{"compound": "Ni3Pb2S2", "space_group": "R-3m", "system": "+1.5% biaxial strain in the (0001) plane", "method": "r2SCAN meta-GGA", "atomic volume [Å3/atom]": 18.1, "measured": "unstrained Ni3Pb2S2 (R-3m): volume = 17.51 Å³/atom (diffraction)"}